Simulation summary

* Zr5AgIn3 (P63/mcm): r2SCAN V/N 21.9 Å³/atom
* Zr7Lu8N6 (No. 162): r2SCAN V/N 18.4 Å³/atom
* La (No. 213): r²SCAN+rVV10 V/N 36.3 Å³/atom; vs experimental value: La (Fm-3m): volume = 37.03 Å³/atom (diffraction)
* Y2Ru2O7 (Fd-3m): r2SCAN V/N 11.9 Å³/atom
* Al20Ru11Ni11Te2 (No. 115): r2SCAN V/N 13.6 Å³/atom
* Y7Cu16TaO32 (P1): r²SCAN+U V/N 11.0 Å³/atom
* HgBi2S4 (No. 12): r²SCAN+rVV10 V/N 28.6 Å³/atom
* Au3BaCs (No. 63): r2SCAN V/N 32.4 Å³/atom
* SnSc2MgO6 (No. 148): r2SCAN V/N 12.0 Å³/atom
* Ta17Mo18CuC18 (P3m1), no spin: r2SCAN V/N 13.1 Å³/atom
* SnPbK2Br2Cl4 (No. 1): r²SCAN+rVV10 V/N 31.6 Å³/atom
* Ga3Sc2Y3O12 (No. 73): r2SCAN V/N 12.2 Å³/atom
* V12Ag11O36 (No. 8): r2SCAN V/N 12.6 Å³/atom
* Sc2BeTe4 (No. 62): r²SCAN+rVV10 V/N 28.2 Å³/atom
* Zr2ZnN2Se2 (No. 160): r2SCAN V/N 17.3 Å³/atom
* Bi10Se3 (No. 166): r²SCAN+rVV10 V/N 33.2 Å³/atom
* Hf3Y2N6 (No. 12): r2SCAN V/N 13.8 Å³/atom
* Ta8CuK7O24 (No. 99): r²SCAN+U V/N 12.7 Å³/atom
* Pt4Cs (No. 194): PBEsol V/N 29.9 Å³/atom
* In2Cd2Cu2TlLiS8 (No. 25): r²SCAN+rVV10 V/N 22.5 Å³/atom
* WNaO3 (No. 12): r2SCAN V/N 11.8 Å³/atom; vs experimental value: WNaO3 (Pm-3m): volume = 11.41 Å³/atom (diffraction)
* Ca2Hf3O8 (C2/m): HSE06 V/N 14.2 Å³/atom
* Tl3In2AlCl18 (P21212): r2SCAN V/N 29.0 Å³/atom
* LiLa2CoO6 (P21/c): r2SCAN V/N 11.1 Å³/atom
* Cd7Mg16Sb2Te23 (No. 1): HSEsol V/N 33.5 Å³/atom
* Fe3Te4 (No. 121): r2SCAN V/N 29.7 Å³/atom
* ZrHfSr2O6 (No. 14): r2SCAN V/N 13.8 Å³/atom
* Pb2Zr9N8 (P-3m1): r2SCAN V/N 14.7 Å³/atom
* InAg2Nd (No. 225): r2SCAN V/N 22.2 Å³/atom; vs experimental value: volume = 21.84 Å³/atom (diffraction)
* InN (P63mc): r2SCAN V/N 15.6 Å³/atom
* Ga2AlN3 (P-4m2): r2SCAN V/N 11.1 Å³/atom
* YLuCaO4 (No. 62): r2SCAN V/N 13.5 Å³/atom